First-principles data

1. monoclinic ScVO4 [#13], -2.4% uniaxial strain along [010]: r2SCAN+D3(BJ)-ATM (remark: without LO-TO splitting) highest-frequency Γ mode without LO–TO splitting 871 1/cm; vs measured: unstrained ScVO4 (I41/a): highest zone-centre phonon = 826.1 cm⁻¹ (powder, Raman)
2. tetragonal Ag2ScBO4 [#82], +3.6% shear strain between [100] and [001]: r2SCAN (remark: without LO-TO splitting) highest-frequency Γ mode without LO–TO splitting 859 1/cm
3. cubic Au3TaTe4 [#215]: PET-OMat-S (machine-learned potential) (remark: without LO-TO splitting) highest-frequency Γ mode without LO–TO splitting 183 1/cm
4. monoclinic HgBeZn2S2Se2 [#3], +1.5% shear strain between [001] and [010]: r2SCAN (remark: without LO-TO splitting) highest-frequency Γ mode without LO–TO splitting 461 1/cm
5. tetragonal MgZn4Se5 [#82]: PBEsol (remark: without LO-TO splitting) highest-frequency Γ mode without LO–TO splitting 285 1/cm
6. tetragonal In4SbPBi2 [#82]: PBEsol (remark: without LO-TO splitting) highest-frequency Γ mode without LO–TO splitting 289 1/cm
7. trigonal Ti3Ta3C2N4 [#156]: PBEsol (remark: without LO-TO splitting) highest-frequency Γ mode without LO–TO splitting 677 1/cm
8. monoclinic Hg3NI3 [#6]: PBEsol (remark: without LO-TO splitting) highest-frequency Γ mode without LO–TO splitting 495 1/cm
9. monoclinic Sc2Te3 [#11]: r2SCAN (remark: without LO-TO splitting) highest-frequency Γ mode without LO–TO splitting 267 1/cm
10. CaFeO3 [Pm-3m], on the lattice of BaFeO3: HSE06 (remark: without LO-TO splitting) highest-frequency Γ mode without LO–TO splitting 459 1/cm
11. hexagonal ZrPtAl [#194]: HSE06 (remark: without LO-TO splitting) highest-frequency Γ mode without LO–TO splitting 326 1/cm
12. GaAl3P2Sb2 [R3m]: GAM (remark: without LO-TO splitting) highest-frequency Γ mode without LO–TO splitting 420 1/cm
13. LaBN2 [R-3m], -2.25% biaxial strain in the (10-10) plane: PBEsol (remark: without LO-TO splitting) highest-frequency Γ mode without LO–TO splitting 1717 1/cm
14. TiRuTe [F-43m], on the lattice of TiFeTe: r2SCAN (remark: without LO-TO splitting) highest-frequency Γ mode without LO–TO splitting 302 1/cm
15. BaCu3O4 [Cmmm]: CHGNet 0.3.0 (machine-learned potential) (remark: without LO-TO splitting) highest-frequency Γ mode without LO–TO splitting 520 1/cm
16. tetragonal Tl2AlH5 [#123]: PBEsol (remark: without LO-TO splitting) highest-frequency Γ mode without LO–TO splitting 1431 1/cm
17. orthorhombic Ru2GeSb [#26]: PET-OMAD-S (machine-learned potential) (remark: without LO-TO splitting) highest-frequency Γ mode without LO–TO splitting 286 1/cm
18. tetragonal CaY2SbN [#123]: PBEsol (remark: without LO-TO splitting) highest-frequency Γ mode without LO–TO splitting 408 1/cm
19. orthorhombic NaZnCl3 [#36]: rVV10 (remark: without LO-TO splitting) highest-frequency Γ mode without LO–TO splitting 314 1/cm
20. Ca2SrI6 [P-62m]: vdW-DF2 (remark: without LO-TO splitting) highest-frequency Γ mode without LO–TO splitting 139 1/cm
21. orthorhombic BaSrIn4S4Se4 [#21], at 4 GPa: r2SCAN (remark: without LO-TO splitting) highest-frequency Γ mode without LO–TO splitting 366 1/cm
22. tetragonal PdIn3Zn4 [#123]: PBEsol (remark: without LO-TO splitting) highest-frequency Γ mode without LO–TO splitting 180 1/cm
23. monoclinic BaBi2O4 [#12]: r2SCAN (remark: without LO-TO splitting) highest-frequency Γ mode without LO–TO splitting 523 1/cm
24. Li2GaF5 [P4/mmm]: HSE06 (remark: without LO-TO splitting) highest-frequency Γ mode without LO–TO splitting 685 1/cm
25. SrIn2H2 [P-3m1]: HSEsol (remark: without LO-TO splitting) highest-frequency Γ mode without LO–TO splitting 1295 1/cm
26. ZnTiN2 [I-42d], +1.12% shear strain between [001] and [100]: r2SCAN (remark: without LO-TO splitting) highest-frequency Γ mode without LO–TO splitting 771 1/cm
27. orthorhombic Ca3SiF2 [#63]: r2SCAN (remark: without LO-TO splitting) highest-frequency Γ mode without LO–TO splitting 453 1/cm
28. trigonal LuZrPd2Sb2 [#164], on the lattice of LaZrPd2Sb2: PBEsol (remark: without LO-TO splitting) highest-frequency Γ mode without LO–TO splitting 177 1/cm
29. CaMgZnAl [F-43m]: LDA (remark: without LO-TO splitting) highest-frequency Γ mode without LO–TO splitting 266 1/cm
30. cubic Mg4Se3O [#215]: r2SCAN (remark: without LO-TO splitting) highest-frequency Γ mode without LO–TO splitting 407 1/cm
31. orthorhombic Nb4VN5 [#38]: MACE-MPA-0 (machine-learned potential) (remark: without LO-TO splitting) highest-frequency Γ mode without LO–TO splitting 565 1/cm
32. rhombohedral Ta2NiAl3 [#166]: HSE06 (remark: without LO-TO splitting) highest-frequency Γ mode without LO–TO splitting 552 1/cm